{"compound": "C13H19N3S2", "space_group": "P-1, No. 2", "method": "r²SCAN+rVV10 shifted to the HSE06 gap", "static refractive index n(0)": 1.96, "electronic dielectric constant": 3.84, "refractive index at 589 nm": 2.23, "double refraction at long wavelengths": 0.812, "birefringence value (Δn) at λ = 589 nm": 1.375, "photon energy at which the direct absorption coefficient reaches 1 μm⁻¹ [eV]": 2.72}
{"compound": "LiTa3Ir4Sb4", "space_group": "I-42m", "method": "r²SCAN shifted to the HSE06 gap", "static refractive index n(0)": 3.79, "electronic dielectric constant": 14.4, "refractive index at 589 nm": 4.62, "double refraction at long wavelengths": 0.012, "birefringence value (Δn) at λ = 589 nm": 0.131, "photon energy at which the direct absorption coefficient reaches 1 μm⁻¹ [eV]": 2.06}
{"compound": "Li4PmTm3Te8", "space_group": "R-3m", "method": "r²SCAN+rVV10 shifted to the HSE06 gap", "static refractive index n(0)": 2.77, "electronic dielectric constant": 7.69, "refractive index at 589 nm": 3.16, "double refraction at long wavelengths": 0.139, "birefringence value (Δn) at λ = 589 nm": 0.277, "photon energy at which the direct absorption coefficient reaches 1 μm⁻¹ [eV]": 2.71}
{"compound": "PS2F", "space_group": "Pnna, No. 52", "method": "r²SCAN+rVV10 shifted to the HSE06 gap", "static refractive index n(0)": 2.11, "electronic dielectric constant": 4.47, "refractive index at 589 nm": 2.20, "double refraction at long wavelengths": 0.650, "birefringence value (Δn) at λ = 589 nm": 0.767, "Abbe coefficient": 16}
{"compound": "InTm3S6", "space_group": "Pnnm, No. 58", "method": "r²SCAN shifted to the HSE06 gap", "static refractive index n(0)": 2.67, "electronic dielectric constant": 7.11, "refractive index at 589 nm": 2.87, "double refraction at long wavelengths": 0.091, "birefringence value (Δn) at λ = 589 nm": 0.139, "photon energy at which the direct absorption coefficient reaches 1 μm⁻¹ [eV]": 2.51}
{"compound": "C16H19ClFN", "space_group": "P-1, No. 2", "method": "r²SCAN+rVV10 shifted to the HSE06 gap", "static refractive index n(0)": 1.71, "electronic dielectric constant": 2.92, "refractive index at 589 nm": 1.74, "double refraction at long wavelengths": 0.193, "birefringence value (Δn) at λ = 589 nm": 0.213, "Abbe coefficient": 29}
{"compound": "RbClO3", "space_group": "R3m, No. 160", "method": "r²SCAN shifted to the HSE06 gap", "static refractive index n(0)": 1.61, "electronic dielectric constant": 2.60, "refractive index at 589 nm": 1.63, "double refraction at long wavelengths": 0.161, "birefringence value (Δn) at λ = 589 nm": 0.170, "Abbe coefficient": 58, "experimental value": "refractive index = 1.572 (powder, at 589 nm, in the basal plane, grain immersion in white light)"}
{"compound": "YTmRb2Te4", "space_group": "P2/m, No. 10", "method": "r²SCAN+rVV10 shifted to the HSE06 gap", "static refractive index n(0)": 2.46, "electronic dielectric constant": 6.05, "refractive index at 589 nm": 2.73, "double refraction at long wavelengths": 0.141, "birefringence value (Δn) at λ = 589 nm": 0.252, "photon energy at which the direct absorption coefficient reaches 1 μm⁻¹ [eV]": 2.94}
{"compound": "Y2YbS4", "space_group": "I-42d, No. 122", "method": "r²SCAN shifted to the HSE06 gap", "static refractive index n(0)": 2.75, "electronic dielectric constant": 7.58, "refractive index at 589 nm": 3.40, "double refraction at long wavelengths": 0.049, "birefringence value (Δn) at λ = 589 nm": 0.360, "photon energy at which the direct absorption coefficient reaches 1 μm⁻¹ [eV]": 1.76}
{"compound": "Nb3Mg2Bi3O14", "space_group": "R-3m, No. 166", "method": "r²SCAN shifted to the HSE06 gap with spin–orbit coupling", "static refractive index n(0)": 2.46, "electronic dielectric constant": 6.05, "refractive index at 589 nm": 2.61, "double refraction at long wavelengths": 0.146, "birefringence value (Δn) at λ = 589 nm": 0.198, "Abbe coefficient": 12}
{"compound": "Ni3NaO6", "space_group": "C2/m, No. 12", "method": "r²SCAN+U shifted to the HSE06 gap", "static refractive index n(0)": 2.43, "electronic dielectric constant": 5.92, "refractive index at 589 nm": 2.66, "double refraction at long wavelengths": 0.556, "birefringence value (Δn) at λ = 589 nm": 0.715, "photon energy at which the direct absorption coefficient reaches 1 μm⁻¹ [eV]": 2.43}
{"compound": "NaTe3", "space_group": "P-3c1, No. 165", "method": "r²SCAN+rVV10 shifted to the HSE06 gap", "static refractive index n(0)": 5.16, "electronic dielectric constant": 26.6, "refractive index at 589 nm": 2.33, "double refraction at long wavelengths": 0.252, "birefringence value (Δn) at λ = 589 nm": 0.453, "photon energy at which the direct absorption coefficient reaches 1 μm⁻¹ [eV]": 0.98}